With r2SCAN, we obtain for Li2SnSTe2 [P3m1] a density of states within about 0.2 eV of the Fermi energy of 0.401 states/eV per atom. With MACE-MPA-0 (machine-learned potential), we obtain for Sc2TaNbO8 [Pnc2] (+1.2% biaxial strain in the (001) plane) a volume per atom of 12.1 A^3/atom. Calculations on HfTiMo2O10 [P-1] with HLE17 yield a computed Eg of 2.31 eV. With TM, we obtain for MnN [I4/mmm] a volume per atom of 8.9 A^3/atom. With HSE06, we obtain for SrPd5Ga2 [Immm] ((100) plane strained biaxially by +2.4%) a volume per atom of 18.4 A^3/atom. With PBEsol, we obtain for stannite Cu2ZnSiTe4 [I-42m] ((110) plane strained biaxially by -3%) an E(ε) − E(0) of 16.04 meV/atom and a mean in-plane stress σ∥ (positive = tensile) of -3.271 GPa. With PBE0, we obtain for Au3PSe4 [Pmn21] a computed Eg of 1.84 eV. With MACE-MPA-0 (machine-learned potential), we obtain for NaAlW2O8 [P-3m1] a Voigt–Reuss–Hill shear modulus of 19.68 GPa, a Hill Young's modulus EH of 51.95 GPa, a c11 of 147.0 GPa, a c12 of 66.17 GPa, a c13 of 21.61 GPa and a c33 of 37.66 GPa. With optB88-vdW, we obtain for Si6H14O5 [C2] (at p = 3 GPa) a computed Eg of 3.55 eV. With r2SCAN, we obtain for Ba2SrHf3O9 [P4/mmm] (at 6 GPa) a volumetric change of -3.110 %. With r2SCAN, we obtain for Ni2SiGe [Fm-3m] a lowest zone-centre optic mode frequency (negative when imaginary) of 126.0 cm^-1. With rev-vdW-DF2, we obtain for MnFe [P6mm] a density of states within about 0.2 eV of the Fermi energy of 1.462 states/eV per atom, a spin polarisation of the electronic states near the Fermi level of -15.82 % and a highest spin magnetic moment among all atomic sites of 3.353 μB. With SevenNet-0 (machine-learned potential), we obtain for Co2Fe5Pd [Imm2] a bulk modulus K of 119 GPa. With LAK, we obtain for Ca3HfTiO7 [I4mm] a harmonic average of the effective mass of holes over crystal directions of 1.376 m₀. Calculations on tetragonal CaTiO3 [I4/mcm] with PET-MAD-S 1.6 (machine-learned potential) yield a volume per atom of 11.2 A^3/atom. Experimentally, it has a volume of 11.76 Å³/atom (298 K, diffraction). Calculations on KAlZr2O6 [Pmmm] with PBEsol yield a volume per atom of 14.3 A^3/atom.